MgZn₂O₃ (P3m1, trigonal) ((101̄0)-plane biaxial strain: -0.75%) was studied in DFT-PBEsol, where its volume per atom equals 11.8 Å3/atom.
Within MACE-MPA-0 (machine-learned potential), Li2CS3 (P63/mcm) (remark: without LO-TO splitting) is found to have a highest Γ-point phonon frequency of 840 cm⁻¹.
Within DFT (LDA), 2H-molybdenum(IV) telluride (P6₃/mmc, hexagonal) (at p = 1 GPa) is found to have a lowest ω_opt(Γ) (< 0 if imaginary) of 33.89 cm⁻¹.
Within DFT-PBEsol, In2GeSiO7 (Cm) is found to have a volume per atom of 12.5 Å3/atom.
2H-copper scandium oxide (P6₃/mmc, hexagonal) was studied in DFT-PBE, where its volume per atom equals 13.1 Å3/atom. In the lab, it shows a volume of 12.79 Å³/atom (250 K, diffraction).
Co₂Ag₂AlAs (P3m1, trigonal) (ε_[0001] = +3%, uniaxial) was studied in DFT-PBE, where its lattice constant a equals 4.017 Å, its c-axis length equals 6.713 Å, its ρ equals 7.708 g/cm3, its mean nearest-neighbour distance equals 2.442 Å, its minimum first-shell distance around Al equals 2.323 Å and its maximum distance from Al to its first-shell neighbors equals 2.323 Å.
A free-standing 2D crystal of gallium monoselenide (biaxial in-plane strain ε = +0.8%) was studied in DFT-PBEsol, where its strain energy per atom equals 0.910 meV atom⁻¹ and its average in-plane stress σ_2D (+ tensile, − compressive) equals 0.728 N/m.
WCrN (P4/nmm, tetragonal) was studied in rSCAN, where its near-Fermi-level density of states (DOS, window half-width ≈ 0.2 eV) equals 0.451 states/eV per atom.
Within GFN1-xTB (tight binding), ordered Sn₀.₈₇₅Ge₀.₁₂₅ (P4̄3m, cubic) ((110)-plane biaxial strain: -1.5%) is found to have a volume per atom of 32.1 Å3/atom.
Within DFT-PBE, IrRh2Co9 (P-62m) (remark: doubtful: the average over energy may be far from the value at the Fermi level itself, and can even change the other way) is found to have a near-Fermi-level density of states (DOS, window half-width ≈ 0.4 eV) of 1.125 states/eV per atom.
Within DFT-r2SCAN, In₂ScAlN₄ (Cm, monoclinic) (ε_[100] = +1%, uniaxial) is found to have a volume per atom of 14.0 Å3/atom.
Within BLYP, LiNbO3-type TiFeO₃ (remark: not the ground state) is found to have a net magnetization of 0.80 μ_B/atom.
Zr8CN7 (C2/m) was studied in PET-MAD-S 1.6 (machine-learned potential) (remark: without LO-TO splitting), where its highest Γ-point phonon frequency equals 567 cm⁻¹.
PdIr₂GeSi₂ (P4mm, tetragonal) (at p = 4 GPa) was studied in DFT-PBEsol, where its near-Fermi-level density of states (DOS, window half-width ≈ 0.4 eV) equals 0.485 states/eV per atom.
Within DFT-PBE, BaCaHf2O6 (Pmm2) (at 6 GPa) is found to have a volume per atom of 13.9 Å3/atom.
AgRu (P6̄m2, hexagonal) was studied in DFT-PBE, where its near-Fermi-level density of states (DOS, window half-width ≈ 0.2 eV) equals 1.379 states/eV per atom, its average band velocity magnitude at E_F equals 3.373 10⁵ m/s, its spin polarisation in the vicinity of the Fermi level equals 2.37 % and its maximum local spin moment equals 0.461 Bohr magnetons.
Within HSE06@PBE, SrAu₂Se₄ (I4₁/a, tetragonal) is found to have a theoretical band gap of 0.95 eV.
WReTe₄ (P6̄m2, hexagonal) was studied in DFT-PBE, where its near-Fermi-level density of states (DOS, window half-width ≈ 0.2 eV) equals 0.596 states/eV per atom.
Within HSE06@PBE, Mg₆S₄TeSe (R3, rhombohedral) is found to have a theoretical band gap of 3.56 eV.
ScNbSe₄ (P6̄m2, hexagonal) ((0001)-plane biaxial strain: +1.2%) was studied in DFT (LDA), where its near-Fermi-level density of states (DOS, window half-width ≈ 0.2 eV) equals 1.104 states/eV per atom.
Within DFT-PBE, MnZn₄S₅ (P3m1, trigonal) is found to have a volume per atom of 20.6 Å3/atom.
lead zirconate titanate 50/50 (Pmm2, orthorhombic) was studied in DFT-r2SCAN (remark: doubtful), where its m_e* equals 1.12 m_e.
O3-type sodium thiochromite was studied in DFT (LDA), where its theoretical band gap equals 0.82 eV.
CSi₇ (Pm, monoclinic) was studied in DFT-r2SCAN, where its ρ equals 2.499 g/cm3, its mean nearest-neighbour distance equals 2.137 Å, its lattice constant a equals 6.038 Å, its b equals 3.623 Å, its c-axis length equals 6.338 Å and its angle between the a and c axes of the conventional cell equals 90.40 deg.
PbAl2ZrO6 (I-42m) was studied in DFT-PBE (remark: doubtful: it includes the strain energy of another functional's geometry), where its heat of formation equals -2.52 eV atom⁻¹.
A sheet of TiS2 was studied in DFT-PBE (remark: doubtful: the gap is so narrow that the bands may be crossed or inverted), where its theoretical band gap equals 0.05 eV.
Fe₃Pt₄Ni₅ (Amm2, orthorhombic) ((010)-plane biaxial strain: +4.5%) was studied in DFT-PBEsol, where its net magnetization equals 1.18 μ_B/atom.
HgZn3S3Se (P3m1) (+1% uniaxial strain along [1-100]) was studied in DFT-PBEsol, where its m_e* equals 0.11 m_e.
YInGa2N4 (R3m) was studied in PET-MAD-S 1.6 (machine-learned potential) (remark: without LO-TO splitting), where its highest Γ-point phonon frequency equals 644 cm⁻¹.
Ga₂AlN₂Sb (P3m1, trigonal) was studied in MACE-MPA-0 (machine-learned potential), where its lowest ω_opt(Γ) (< 0 if imaginary) equals 14.49 cm⁻¹.
ScAlN2 (P-3m1) was studied in DFT-PBEsol, where its volume per atom equals 9.7 Å3/atom.
Within DFT-r2SCAN, VNbO₄ (Cmmm, orthorhombic) ((001)-plane biaxial strain: +1%) is found to have a volume per atom of 11.2 Å3/atom.